Calculations on Si substituting for C in Hf2ZnC [P63/mmc] (1 in 8) with MACE-MPA-0 (machine-learned potential) yield a substitution energy of 2.9 eV.
Calculations on a Pb$_4$SSe$_4$Sn(010) slab [C2/m] (8.5 Å film) with revTPSS yield an ionization potential of 4.4 eV.
With PBEsol, we obtain for La4Ag6CuNi [Fmm2] a volume of 23 Å³ per atom.
With r2SCAN, we obtain for the neutral zinc vacancy in CdGeO$_4$Zn [Cmcm] (28-atom cell) a net spin moment of the cell of 2 μB and a largest spin moment on one atom of 0.369 μB.
Calculations on a neutral Ni-on-Pt antisite (site 1 of 3) in Pt5NiCu6 [Immm] (36-atom cell, from the pure elements) with WC (remark: doubtful: it includes the strain energy of another functional's geometry) yield a defect formation energy of 0.4 eV.
With r2SCAN, we obtain for Ga$_6$P$_5$Sb [Cm] a lattice constant a of 6.798 Å, a lattice constant b of 11.78 Å and a lattice constant c of 6.865 Å.
Calculations on a hafnium substitutional on yttrium in PtScY [P31m] (1 in 9) with OFR2 (remark: doubtful: it includes the strain energy of another functional's geometry) yield a substitution energy of 0.6 eV.
Calculations on Au4CdSb3 [Cmmm] with PBEsol yield a volume of 22 Å³ per atom.
With r2SCAN+rVV10, we obtain for an iron substitutional on niobium in a sheet of NbTe$_2$ (niobium ditelluride) (1 in 12) (remark: doubtful: the moment doesn't fit the electron count, so bands are partly filled on this k-mesh) a net spin moment of the cell of 8.808 μB and a largest spin moment on one atom of 2.432 μB.
With PBEsol, we obtain for paramontroseite vanadium dioxide [Pnma] a volume of 10 Å³ per atom. Measurements on VO2 (Pnma) find a volume of 11.21 Å³/atom (diffraction).
With PBEsol, we obtain for a neutral Bi vacancy (12-fold site) in La7Bi3N2 [I4/mmm] (24-atom cell) a density of states within about 0.4 eV of the Fermi level of 0.897 states/eV per atom.
With PBEsol, we obtain for a (110) film of B$_4$CO$_4$ (about 12 Å thick (on the ordered crystal's own axes), with Se for the outermost O) an ionization potential of 5.3 eV.